First-principles data

PBEsol predicts that Na2ThAu2Se4 (C2/m) has an incompressibility of 36 GPa. HSE06 gives BaPtTe (I4$_{1}$md, #109) a C$_{44}$ of 21.02 GPa, a Poisson's ratio from the Hill-averaged bulk and shear moduli of 0.317, a longitudinal wave speed c$_{L}$ in a polycrystal of 3.385 km s⁻¹, a polycrystalline shear wave velocity of 1.752 km s⁻¹ and a Debye temperature from elastic wave velocities of 190.2 K. PBEsol predicts that Mg3CuNi2In3 (P-62m) has a DOS within ~0.2 eV of E$_{F}$ of 0.330 states/eV per atom, a VRH shear modulus G of 35.01 GPa, a VRH Young's modulus of 91.96 GPa, a C$_{11}$ of 136.4 GPa, a C$_{12}$ of 57.04 GPa and a C$_{13}$ of 68.82 GPa. PBEsol predicts that Ru$_{3}$CdAl$_{4}$ (Pmmm, #47) has a formation enthalpy of -0.46 eV/atom. PET-OMAD-S (machine-learned potential) gives SnHg$_{2}$Cd$_{2}$S$_{5}$ (Imm2, #44) a lowest q = 0 optical phonon frequency ν$_{opt}$ (minus sign if imaginary) of -44.13 cm^-1. PBEsol0 predicts that Na$_{2}$Ga$_{2}$S$_{2}$TeSe (Pm, #6) has a V/N of 26.8 A^3/atom. PBEsol gives AlBAsSb (R3m, #160) (remark: without LO-TO splitting) a highest phonon wavenumber at q = 0 (without LO–TO splitting) of 538 cm^-1. HSE06 gives YLuNb$_{2}$O$_{8}$ (C2, #5) a highest Gamma-point phonon wavenumber of the calculated cell of 831.6 cm^-1 and an enthalpy of mixing ΔH$_{mix}$ from the C2/c end members YNbO$_{4}$ and LuNbO$_{4}$ of 0.759 meV atom⁻¹. rev-vdW-DF2 gives BaSr7Si16 (Pm) (remark: doubtful: it includes the strain energy of another functional's geometry) a formation enthalpy of -0.30 eV/atom. rev-vdW-DF2 gives Hf$_{2}$Si (I4/mcm, #140) (remark: without LO-TO splitting) a highest phonon wavenumber at q = 0 (without LO–TO splitting) of 339 cm^-1. OFR2 predicts that LaPdZn$_{2}$Al (Imm2, #44) has a DOS within ~0.2 eV of E$_{F}$ of 0.702 states/eV per atom. PBEsol gives Sr3MgGe2 (Pn-3m) a formation enthalpy of -0.38 eV/atom. r2SCAN predicts that BaVF6 (R-3m) has a V/N of 14.1 A^3/atom. HSE06 gives ScPdCoIn (F-43m) a lowest q = 0 optical phonon frequency ν$_{opt}$ (minus sign if imaginary) of 132.2 cm^-1. BEEF-vdW gives W$_{5}$Pb (Cmmm, #65) a DOS within ~0.2 eV of E$_{F}$ of 0.786 states/eV per atom. r2SCAN0 gives CsI$_{3}$ (R$\bar{3}$m, #166) a computed band gap of 3.46 eV. In the lab, CsI3 (Pnma) shows a band gap of 1.79 eV (single crystal). HSE06 gives FeNi$_{4}$ (Immm, #71) (+3% isotropic strain within the (100) plane) a DOS within ~0.2 eV of E$_{F}$ of 0.382 states/eV per atom, a spin polarization ratio near the Fermi energy of -38.50 %, a largest local magnetic moment (spin contribution) of 3.374 μB, an energy relative to the unstrained structure of 18.35 meV atom⁻¹ and an average of the two in-plane principal stresses (tension taken as positive) of 8.039 GPa. r2SCAN predicts that SrCaZn$_{2}$Cl$_{8}$ (I$\bar{4}$, #82) (applied [001]–[110] shear of +5.4%) (remark: without LO-TO splitting) has a highest phonon wavenumber at q = 0 (without LO–TO splitting) of 294 cm^-1. PBEsol predicts that BeCN$_{2}$ (I$\bar{4}$m2, #119) has an electron effective mass of 0.75 m_0. LDA gives C54 RuAl$_{2}$ (under 3 GPa) a V/N of 13.3 A^3/atom. PET-OMAD-S+D3(BJ) (machine-learned potential) gives HgF2 (Pnma) (+3% uniaxial strain along [100]) (remark: without LO-TO splitting) a highest phonon wavenumber at q = 0 (without LO–TO splitting) of 380 cm^-1. LDA gives Nb$_{4}$PdAg (Cmmm, #65) a V/N of 16.4 A^3/atom. PBEsol predicts that TiSiTe (P4/nmm, #129) has an a of 3.573 Å, a c lattice constant of 8.645 Å, a D$_{calc}$ of 6.125 g/cc, a mean NN distance of 2.653 Å and a mean interatomic distance between silicon and its 8 nearest neighbouring atoms of 2.593 Å. r2SCAN predicts that ZrTiIr (Imma, #74) has an a of 5.375 Å, a lattice parameter b of 5.508 Å, a c lattice constant of 7.092 Å, a D$_{calc}$ of 10.48 g/cc and a mean NN distance of 2.727 Å. TM predicts that Ta$_{3}$Mn$_{3}$Ir$_{3}$Al$_{2}$Tl (Imm2, #44) (remark: doubtful: it includes the strain energy of another functional's geometry) has an enthalpy of mixing ΔH$_{mix}$ from the F$\bar{4}$3m end members TaMnIrAl and TaMnIrTl of 8.653 meV atom⁻¹. PBEsol predicts that TiAl$_{4}$ (I4/mmm, #139) has an incompressibility of 96 GPa. HSE06 predicts that MgCd3S2Se2 (R3m) (+1% biaxial strain in the (0001) plane) has a V/N of 21.2 A^3/atom. vdW-DF-cx gives Ge$_{4}$As$_{7}$N (R3, #146) (same cell size and shape as Si$_{4}$As$_{7}$N) a DOS within ~0.4 eV of E$_{F}$ of 0.267 states/eV per atom. PBEsol predicts that In3AlP3Sb (R3m) has a C$_{13}$ of 37.38 GPa, a C$_{33}$ of 118.1 GPa, a C$_{44}$ of 26.97 GPa, a Poisson's ratio from the Hill-averaged bulk and shear moduli of 0.292, a Vickers hardness H$_{V}$ from an empirical formula of 4.581 GPa and a longitudinal wave speed c$_{L}$ in a polycrystal of 4.710 km s⁻¹. PBEsol gives Pb$_{3}$CdSe$_{4}$ (C2/m, #12) (-0.75% isotropic strain within the (010) plane) a V/N of 26.6 A^3/atom. optB88-vdW gives Pb$_{3}$Zn$_{2}$STe$_{4}$ (Cm, #8) a V/N of 36.7 A^3/atom. r2SCAN predicts that MoP (P-6m2) (+1.5% shear strain between [11-20] and [1-100]) has a lowest q = 0 optical phonon frequency ν$_{opt}$ (minus sign if imaginary) of 397.2 cm^-1, a total EPC strength λ of 0.282 and an average distance an electron travels between collisions at room temperature of 10.58 nm.